First-principles data

- (11-20)-oriented In₄NP₃ surface in P3m1, slab thickness = 10.0 Å: BEEF-vdW ionization potential (IP) 5.44 eV
- Ti2Nb, (001) film, about 13 Å thick: HSE06 hybrid DFT calculated Eg 0.00 eV
- Zr₄NbN₄ in I4/m, neutral interstitial zirconium, 36-atom cell, chemical potentials of the pure elements: DFT (PBEsol) E_form 8.34 eV
- HfPd9Sn2 in P4/mmm, neutral Pd vacancy (site 1 of 4), 24-atom cell, from the pure elements: MACE-MPA-0 (machine-learned potential) E_form 2.37 eV
- In2Te5(II) in C2/c: r²SCAN+D3(BJ) mean atomic volume 35.1 Å3/atom; vs experiment: volume 35.19 Å³/atom (diffraction)
- In₈P₄As₃Sb in P3m1: HSE06 hybrid DFT calculated highest occupied to lowest unoccupied eigenvalue gap 0.054 eV
- TiCu₂Al in P6₃/mmc, platinum substitutional on copper, 1 of 16 replaced: r2SCAN meta-GGA ΔE_sub -1.62 eV
- Ba₂Au₂Al₆Si₃ in I4mm, mercury substitutional on aluminum (next to 1 Al and 4 Au), 1 of 12 replaced: HSE06 hybrid DFT ΔE_sub 0.80 eV
- Ti₃FeRu₅Si₃ in Imm2: SevenNet-l3i5 (machine-learned potential) transverse elastic wave velocity in the polycrystal 2.632 km s⁻¹, θD from the mean sound velocity 373.5 K
- SrCa₂Au in P4/mmm: HSE06 hybrid DFT density of states within about 0.4 eV of the Fermi energy 0.737 states/eV per atom
- (10-10)-oriented Y₂GaTe surface in R-3m, slab thickness = 9.3 Å: HSE06 hybrid DFT (remark: doubtful: it includes the strain energy of another functional's geometry) specific surface energy 1.11 J m⁻²
- ZnGa₄GeN₆ in Cm, tin substitutional on gallium (site 1 of 2), 1 of 12 replaced: DFT (PBEsol) ΔE_sub 2.70 eV